Calculated properties

| formula | space group | system | functional | result | observed |
|---|---|---|---|---|---|
| Ta2NbWAl12 | Pmmm | Zn substituting for Al (site 1 of 6), 1 in 24 | r²SCAN+SOC | electronic DOS in a window of about ±0.4 eV centered on the Fermi energy 0.150 states/eV per atom | - |
| CuAg3Cl4 | #215 | - | DFT (PBEsol) | volume 24 Å3/atom | - |
| TaSi2C3 | P3m1 | - | DFT (PBEsol) | a-axis length 3.157 angstrom; length of lattice vector c 8.045 angstrom | - |
| hcp Ru | #194 | neutral V_Ru, 36-atom cell | DFT (PBEsol) | electronic DOS in a window of about ±0.4 eV centered on the Fermi energy 0.831 states/eV per atom | - |
| ordered W0.5Mo0.5S2 | #160 | - | DFT (PBE) | computed largest gap near EF 0.814 eV; computed HOMO-LUMO gap 0.814 eV | W0.5Mo0.5S2 (R3m): band gap = 2.2 eV (nanostructure, 1 layer, 295 K, scanning tunnelling spectroscopy) |
| MoNiP | #189 | - | DFT (PBEsol) | electronic DOS in a window of about ±0.4 eV centered on the Fermi energy 0.655 states/eV per atom | - |
| LaY2ScO6 | #146 | - | AM05 | enthalpy of formation -3.5 eV atom⁻¹ | - |
| cubic AlN | #216 | (110)-oriented surface, 6.2 Å film | r²SCAN+D3(BJ) | ionization potential 5.9 eV | AlN (P63mc): ionisation energy = 9.5 eV (air-exposed epitaxial film, unchanged after sputter and anneal, synchrotron ARUPS) |
| Ta3Nb4VC6N2 | #8 | - | DFT (PBEsol) | volume 11 Å3/atom | - |
| ordered InP0.5As0.5 | #160 | (11-20)-oriented surface, 6.4 Å film | hybrid DFT (HSE06) | computed direct gap Eg,dir 1.477 eV | - |
| Ca2Nb2O7 | #227 | Zr_Nb, 1 in 8 | PET-OMat-S (machine-learned potential) | energy of substitution -1.1 eV | - |
| MgSiN2 | #156 | (11-20)-oriented surface, 4.7 Å film | DFT (PBE) | conduction band minimum below the vacuum level 3.6 eV | - |